DFT results

AlB2-type CaSi2 (space group P6/mmm, No. 191)
functional: r2SCAN meta-GGA
volume: 20 Å³ per atom
experiment: CaSi2 (P-3m1): volume 22.25 Å³/atom (diffraction)

wurtzite BN, (11-20) plane strained biaxially by +1%
functional: non-SCC DFTB (tight binding)
volume: 6 Å³ per atom
experiment: unstrained BN (F-43m): volume 5.91 Å³/atom (diffraction)